Within r2SCAN, the (001) facet of tetragonal ZrTa$_{2}$N (space group #129) is found to have a surface energy per unit area of 1.43 J/m².

Ca4TiSn3Si4O20 (space group P-1) was studied in r2SCAN+rVV10, where its magnetic moment per atom equals 0.00 Bohr magnetons per atom.

The neutral v$_{N}$ defect in orthorhombic SmNbN$_{2}$ (space group #62) was studied in r2SCAN (remark: 4f moments left out), where its net magnetic moment of the vacancy supercell relative to the pristine supercell equals 0.00 μ_B.

The (010) facet of orthorhombic CaAg (space group #63) was studied in RPBE (remark: on (010), next to Ag and Ca), where its dissociation barrier of adsorbed N$_{2}$ (RPBE) equals 2.41 eV, its RPBE activation energy for N$_{2}$ dissociation from the gas phase equals 2.27 eV, its final-state energy E$_{FS}$ for N$_{2}$ dissociation (adjacent fragments, RPBE) equals 1.94 eV and its transition-state energy E$_{TS}$ for dissociative adsorption of N$_{2}$ with the RPBE functional equals 2.265 eV.

cubic GdRh$_{3}$ (space group #221) was studied in r2SCAN (remark: with most of the surface rearranged), where its elongation of the Wulff shape equals 1, its flatness of the equilibrium crystal shape equals 1, its Wulff area ratio A$_{hkl}$/A$_{total}$ for the dominant form equals 53 %, its mean specific surface energy of the Wulff polyhedron equals 1.676 J/m², its formation energy of a 5 nm nanoparticle equals -0.243 eV/atom and its Wadell sphericity of the Wulff polyhedron equals 0.98.

Within r2SCAN+rVV10, La2Al2Ge3 (space group C2/m) is found to have a volume of 23.6 Å³ per atom.

Within HSE06 with spin-orbit coupling where it matters, at 300 K, diamond-cubic Ge (space group Fd-3m) is found to have a HSE06 hole DOS mass of 0.39 m_0.

La2HfSe5 (space group Pnma) was studied in HSE06, where its volume equals 24.8 Å³ per atom.

Sr4PbAs4 (space group P-43n) was studied in r2SCAN+rVV10, where its minimum surface energy among terminations of the (001) plane equals 0.526 J/m².

cubic La$_{32}$AsN$_{31}$ (space group #221) was studied in r2SCAN, where its formation energy from the elements equals -1.51 eV/atom.

Within r2SCAN, orthorhombic Cu$_{3}$PSe$_{2}$S$_{2}$ (space group #31) is found to have a volume of 18.6 Å³ per atom.

Within r2SCAN+rVV10, Sc2S5O13 (space group P-1) is found to have a rigidity modulus of 23 GPa and a tensile modulus of 56 GPa.

Ca2VO4Br (space group Pbcm) was studied in r2SCAN, where its volume equals 15.7 Å³ per atom.

triclinic Ca$_{3}$Al$_{3}$N$_{5}$ (space group #2) was studied in r2SCAN+rVV10, where its volume equals 13.1 Å³ per atom.

Within HSE06+D3, orthorhombic InGaS$_{3}$ (space group #36) is found to have a volume of 21.5 Å³ per atom.

Within r2SCAN, a neutral S vacancy in Zn3AlAsS3 (space group R3m) (S-rich) is found to have a formation enthalpy of 3.94 eV.

Within r2SCAN, tetragonal AgZn$_{2}$GaS$_{4}$ (space group #121) is found to have an ionisation energy of a hydrogen-like donor of 35.5 meV, an effective donor Bohr radius a$_{D}$ of 22.9 Å and a total (electronic + ionic) dielectric constant ε$_{0}$ for screening of a point charge of 8.8.

Within the study of a defect (r2SCAN+rVV10, against HSE06's band edges), the Pd$_{Ag}$ defect in monoclinic Tl$_{5}$Ag$_{3}$(P$_{2}$S$_{6}$)$_{2}$ (space group #15) is found to have a ΔH$_{f}$ of the defect at E$_{F}$ = E$_{VBM}$ + E$_{g}$/2 in its most favorable growth limit of 0.86 eV.

Within r2SCAN0, triclinic Sr$_{16}$WSi$_{7}$O$_{32}$ (space group #1) is found to have a highest magnetic moment on any atom of 0.47 μ_B and a magnetisation μ$_{0M}$ of 0.03 T.

Within r2SCAN, tetragonal RuNbO$_{4}$ (space group #109) is found to have a rigidity modulus of 100 GPa and a tensile modulus of 265 GPa.

Within r2SCAN+rVV10, monoclinic Sr$_{2}$GaSe$_{4}$ (space group #14) is found to have a magnetic moment per atom of 0.00 Bohr magnetons per atom.

Within r2SCAN+U, rhombohedral NiHfF$_{6}$ (space group #148) is found to have a formation energy from the elements of -3.41 eV/atom.

cubic LaAlO$_{3}$ (space group #221) was studied in HSE06, where its formation energy from the elements equals -3.44 eV/atom. Experimentally, LaAlO3 (perovskite, R-3c) has a formation enthalpy of -1801.6 kJ/mol (298 K).

Within r2SCAN, the (10$\bar{1}$1) facet of rhombohedral Ba$_{3}$Sb$_{2}$O$_{8}$ (space group #166) is found to have an ionization potential of 4.83 eV.

The (20$\bar{2}$1) facet of hexagonal Cu$_{3}$Ga (space group #194) was studied in r2SCAN, where its surface energy per unit area equals 1.42 J/m².

Within r2SCAN, tetragonal ordered Mg$_{0.5}$Hg$_{0.5}$Te (space group #122) is found to have a formation energy from the elements of -0.62 eV/atom.

hexagonal Zn$_{2}$InGaO$_{5}$ (space group #194) was studied in r2SCAN, where its ionisation energy of a hydrogen-like donor equals 35.1 meV, its effective donor Bohr radius a$_{D}$ equals 19.8 Å and its total (electronic + ionic) dielectric constant ε$_{0}$ for screening of a point charge equals 10.3.

TmBiO3 (space group R3c) was studied in HSE06 (remark: 4f levels left out), where its computed minimum vertical gap between the valence and conduction bands equals 4.47 eV and its computed energy gap including spin-orbit interaction equals 3.91 eV.

Within RPBE, body-centered cubic Ta (compare: structure) is found to have a GGA-RPBE atomic volume of 18.61 Å³ per atom and a RPBE formation energy of 0.000 eV/atom. In experiments on it, the volume is 18.06 Å³/atom (diffraction).

The (110) facet of tetragonal TiSn$_{2}$O$_{4}$ (space group #135) was studied in HSE06, as a correction to r2SCAN+rVV10, where its HSE06-calculated ionization energy (IE) equals 4.87 eV and its depth of the HSE06 conduction band edge below the vacuum level at the most stable surface equals 2.95 eV.

Within PBEsol, orthorhombic ScNi$_{12}$B$_{6}$ (space group #36) is found to have a magnetic moment per atom of 0.00 Bohr magnetons per atom.

The (131) facet of monoclinic TiV$_{2}$C$_{3}$ (space group #12) was studied in r2SCAN, where its WF equals 4.03 eV.